DFT results

- BiVS2Se2 (space group P3m1): PBE+D3(BJ) net magnetic moment μ 0.1 μB/atom
- BaMnPbSb (space group Imm2): PBEsol net magnetic moment μ 0.0 μB/atom
- MnFePtNi (space group Pmmm, No. 47), +1.6% biaxial strain in the (010) plane: PBE net magnetic moment μ 1.8 μB/atom
- Nb₅Mn₅Si₆ (space group P31m, No. 157), at 2 GPa: PBE net magnetic moment μ 0.6 μB/atom
- WV₃S₄Te₄ (space group P3m1, No. 156): r2SCAN+rVV10 net magnetic moment μ 0.3 μB/atom
- L11 CoPt (space group R-3m), -3% uniaxial strain along [0001]: PBE net magnetic moment μ 1.1 μB/atom; vs observed: unstrained CoPt (CuAu type, P4/mmm): saturation moment per atom = 1 μB (0 K, ordered state)
- Cr2Te3 (space group R-3), +2.4% uniaxial strain along [0001]: HSE06 net magnetic moment μ 0.0 μB/atom; vs observed: unstrained CrTe1.5 (alloy, P-31c): saturation moment per atom = 0.72 μB (5 K, magnetisation isotherm)
- MnRu₃ (space group Cmmm, No. 65): PBE net magnetic moment μ 1.0 μB/atom
- GdY (space group R3̄m, No. 166): r2SCAN (remark: not the ground state) net magnetic moment μ 4.4 μB/atom
- MnCo₂Pd (space group P4mm, No. 99): r2SCAN net magnetic moment μ 2.0 μB/atom
- Ni (space group Fm-3m): PBE+SOC net magnetic moment μ 0.6 μB/atom; vs observed: saturation moment per atom = 0.606 μB (extrapolated to 0 K)
- SrPbNd4O8 (space group Amm2): PBE net magnetic moment μ 0.9 μB/atom
- MnS (space group I-4m2), +2% biaxial strain in the (001) plane: PBEsol net magnetic moment μ 0.0 μB/atom
- AlInMnNi (space group P4/mmm, No. 123), +1% biaxial strain in the (001) plane: PBE net magnetic moment μ 0.7 μB/atom
- CuFeZr₂O₆ (space group R3, No. 146): LDA+U net magnetic moment μ 0.5 μB/atom
- CoVS₂Br₂, two-dimensional (2D) nanosheet: LDA net magnetic moment μ 0.3 μB/atom
- CaZrMn₄Si₄ (space group C2/m, No. 12): PBE net magnetic moment μ 0.7 μB/atom
- Co₅SbO₁₂ (space group C2/m, No. 12), +1.5% shear strain between [010] and [001]: PBE+D3(BJ) net magnetic moment μ 0.2 μB/atom
- MnAu₂ (space group I4/mmm, No. 139): rSCAN net magnetic moment μ 1.4 μB/atom; vs observed: saturation moment per atom = 1.13 μB (tetragonal, in a saturating field, field-induced ferromagnetic state, fields up to 300 kOe, pulsed-field magnetization)
- TiTaO₄ (space group Cmmm, No. 65), -3% uniaxial strain along [010]: r2SCAN net magnetic moment μ 0.1 μB/atom
- CsCl-type HgMn (space group Pm-3m), +0.5% uniaxial strain along [001]: PBEsol net magnetic moment μ 0.0 μB/atom
- MnWO4 (space group P2/c), spins ferromagnetic: PBE0 net magnetic moment μ 0.8 μB/atom
- Hf₂TiVO₈ (space group Pm, No. 6): r2SCAN net magnetic moment μ 0.1 μB/atom
- K₂CoF₄ (potassium tetrafluorocobaltate(II)) (space group I4/mmm, No. 139), on the lattice of K2MnF4: PBEsol net magnetic moment μ 0.0 μB/atom